Calculated properties

B3AlN4 (P-43m, cubic) / DFT-PBEsol (remark: without LO-TO splitting) / top zone-centre optical mode: 1019 1/cm
ordered AlP0.5As0.5 (Cm, monoclinic) / HSE06@PBE / computed direct band gap: 2.452 eV
Ag2CuSn (P3m1, trigonal), at 5 gigapascals / DFT (LDA) / DOS within ~0.2 eV of E_F: 0.304 states/eV per atom / Fermi-surface average of v_F: 9.676 10⁵ m/s
ZrSiC2 (P63mc, hexagonal), at 6 gigapascals / DFT-PBE / computed band gap: 0.83 eV
PbMgSeTe (P3m1, trigonal), at 3 gigapascals / revTPSS / orientationally averaged effective hole mass (harmonic average): 0.432 m₀
ordered HfW0.5Mo1.5N3 (P3m1, trigonal) / DFT-PBEsol / mean atomic volume: 10.4 A^3/atom
Li2TaNbO6 (C2), +1.2% uniaxial strain along [010] / HSE06@PBE / computed direct band gap: 5.830 eV
Mn3S4 (Fd-3m, cubic) / PET-OMat-S (machine-learned potential) (remark: not the ground state) / formation energy per atom: -0.57 eV/atom
LaSc2BiO6 (R3, rhombohedral) / DFT-PBEsol / formation energy per atom: -3.00 eV/atom
ordered Sn0.5Ge0.5O2 (Cmmm, orthorhombic), lattice parameters set to TiGeO4 values / MACE-MPA-0 (machine-learned potential) / minimum optical phonon frequency ω_min at the Γ point (imaginary modes negative): 39.86 1/cm
SnPtS4 (P2/m, monoclinic), -0.75% (001) biaxial strain / PBE+D3(BJ) (remark: without LO-TO splitting) / top zone-centre optical mode: 334 1/cm
ordered Hf0.5Zr0.5Se2 (Cmmm, orthorhombic), at 4 gigapascals / SCAN / DOS within ~0.2 eV of E_F: 0.046 states/eV per atom
hexagonal GaN / WC / mean atomic volume: 11.5 A^3/atom; vs experiment: volume 11.52 Å³/atom (diffraction)
ordered Hf0.25Zr0.25Ti0.5O2 (C222, orthorhombic), +4.5% (001) biaxial strain / PET-MAD-S 1.6 (machine-learned potential) / energy difference ΔE with respect to the unstrained lattice: 29.63 meV per atom / average in-plane stress (σ_xx + σ_yy)/2 (tensile > 0): 8.276 GPa
TaVO4 (P-421m, tetragonal) / PBE+U / largest local magnetic moment (spin contribution): 1.829 μ_B
rock-salt NaF / r2SCAN+D3(BJ)-ATM / static dielectric constant κ: 4.6; vs experiment: static permittivity 5.0719 (NaCl structure, single crystal, 300 K, at 1 kHz)